First-principles data

MnCl2·2H2O (space group C2/m) was studied in r2SCAN+U+rVV10, where its volume equals 13 Å³/atom. In experiments on it, the volume is 13.22 Å³/atom (diffraction).
Within r²SCAN, hexagonal Mg₅Ca₄Li₃ (space group No. 187) is found to have a volume of 28 Å³/atom.
LaNbSiO (space group P4/nmm) was studied in r²SCAN, where its volume equals 20 Å³/atom.
tetragonal calcium hydride iodide (space group No. 129) was studied in r²SCAN, where its volume equals 25 Å³/atom. In experiments on CaHI (P4/nmm), the volume is 24.70 Å³/atom (diffraction).
Within r²SCAN, V(HF2)F2 (space group C2/c) is found to have a largest atomic moment of 1.54 μB and a magnetisation of 0.31 T.
Within HSE, orthorhombic GaLiSi₂N₄ (space group No. 31) is found to have a calculated least direct gap of 5.22 eV and a density of 3.98 g/cm³.
Within r2SCAN+U, rhombohedral Ce₅AsTe₂F₈ (space group No. 160) is found to have a density of 6.43 g/cm³ and an energy above competing phases of -64 meV/atom.
Within GGA-PBE, Nb₂CP MAX phase is found to have a density of 6.94 g/cm³, an energy above competing phases of -12 meV/atom, a cohesive energy of 7.14 eV/atom and a states at Fermi level of 0.35 per eV per atom. Measurements on it find a density of 7.09 g/cm³ (theoretical density from lattice parameters).
Within DD-r2SCANH with spin-orbit coupling, trigonal cesium fluorosilicate (space group No. 164) is found to have an excess of the least direct gap over the band gap by DD-r2SCANH of 0.00 eV.
Within r2SCAN+rVV10, tetragonal PdNi₂Mn (space group No. 123) is found to have a volume of 12 Å³/atom.
hexagonal CrBiCl₆ (space group No. 173) was studied in r2SCAN+U+rVV10, where its largest atomic moment equals 2.69 μB, its magnetisation equals 0.00 T and its lead of parallel spins over the best other order equals -54 meV per magnetic atom.
tetragonal MoLa₂O₆ (space group No. 142) was studied in r²SCAN, where its volume equals 15 Å³/atom. In the lab, MoLa2O6 (I-42m) shows a volume of 14.85 Å³/atom (diffraction).